Computed values

Q: What does r2SCAN give for As3Au2Ba3Pt (R32)?
A: The density is 8.331 g/cm³, the mean distance to the nearest neighbour is 2.843 Å, the lattice constant a is 7.734 Å, the lattice constant c is 14.15 Å, the mean distance from Au to its 3 nearest neighbours is 2.615 Å and the mean distance from Pt to its 3 nearest neighbours is 2.505 Å.

Q: What does GLLB-SC give for C2PdRb2 (P-3m1) (in the unit cell of K2PdC2)?
A: The calculated smallest direct gap is 3.747 eV.
When unstrained C2PdRb2 (P-3m1) is measured, the smallest direct gap is 2.77 eV (powder, diffuse reflectance).